formula & space group & system & experiment & theory & remark & theoretical band gap [eV] \\
\hline
ZnGa2SiP4 & I-42m & - & - & r²SCAN+D4 & - & 1.71 \\
BaAu$_{2}$GeSe$_{4}$ & I222 & - & - & GGA-PBEsol & doubtful: the gap is so narrow that the bands may be crossed or inverted & 0.12 \\
ordered In$_{0.2}$Ga$_{0.8}$P & I$\bar{4}$m2 & at the lattice parameters of InGa$_{4}$As$_{5}$ & - & HSEsol & - & 1.36 \\
Na$_{2}$MoOF$_{5}$ & I4mm & - & - & HSE & - & 3.58 \\
barium aluminum molybdenum oxide Ba$_{3}$Al$_{2}$MoO$_{9}$ & P$\bar{3}$m1 & at 6 gigapascals & - & GGA-PBEsol & - & 1.62 \\
lanthanum palladium manganese germanide LaPdMnGe$_{2}$ & I$\bar{4}$m2 & - & - & GAM & - & 0.00 \\
lithium silver strontium arsenide LiAg$_{3}$Sr$_{4}$As$_{4}$ & I$\bar{4}$2m & - & - & HSE & - & 0.63 \\
ordered Mg$_{0.5}$Cd$_{0.25}$Zn$_{0.25}$Te & P3m1 & - & - & HSE & - & 2.04 \\
zinc tin fluoride ZnSnF$_{6}$ & R$\bar{3}$ & (0001)-plane biaxial strain: -1.5% & - & HSE & - & 6.38 \\
ordered Cs$_{0.25}$K$_{0.25}$Rb$_{0.5}$MgSb & I4mm & - & - & HSE & - & 1.63 \\
Li$_{2}$GeS$_{3}$ & Cc & - & - & HSE & - & 3.65 \\
Al$_{3}$NPAs & P3m1 & under uniaxial strain of +1% in the [1$\bar{1}$00] direction & - & CAM-B3LYP & - & 2.89 \\
Pt2ZrTiS4Se4 & C2/m & - & - & HSE06+D3(BJ) & - & 0.61 \\
ordered Sn$_{0.25}$Si$_{0.25}$Ge$_{0.5}$ & Fmm2 & - & - & PBEsol+SOC & - & 0.00 \\
Pb$_{3}$MgSe$_{2}$Te$_{2}$ & R3m & - & - & B3LYP & - & 1.37 \\
TlFeB$_{2}$O$_{6}$ & R$\bar{3}$ & at the lattice parameters of InFeB$_{2}$O$_{6}$ & - & GGA-PBEsol & - & 0.42 \\
intermetallic Hf$_{2}$Zn$_{3}$Ga & Pmm2 & - & - & r²SCAN & - & 0.00 \\
herzenbergite (SnS) & - & (100)-plane biaxial strain: +1% & unstrained SnS (alpha-SnS, orthorhombic Pnma): band gap 1.05 eV & GW (G0W0@HSE06) & doubtful: the result may owe much to the strain of another method's geometry & 1.59 \\
intermetallic Fe$_{2}$CoPtNi$_{2}$ & P4mm & (110)-plane biaxial strain: -0.8% & - & PBEsol+DMFT & - & 0.00 \\
intermetallic CsRbLiBi & P2$_{1}$/m & - & - & GGA-PBEsol & - & 0.53 \\
barium aluminum germanide Ba$_{2}$Al$_{7}$Ge & P$\bar{4}$m2 & - & - & HSE & - & 0.00 \\
intermetallic W$_{2}$AuPd$_{3}$ & Pmm2 & under uniaxial strain of +2.4% in the [001] direction & - & HSE & - & 0.00 \\
magnesium tin fluoride MgSnF$_{6}$ & Fm$\bar{3}$m & at 16 gigapascals & - & LC-ωPBE & - & 14.47 \\
VZn & P21/m & - & - & HSE & - & 0.00 \\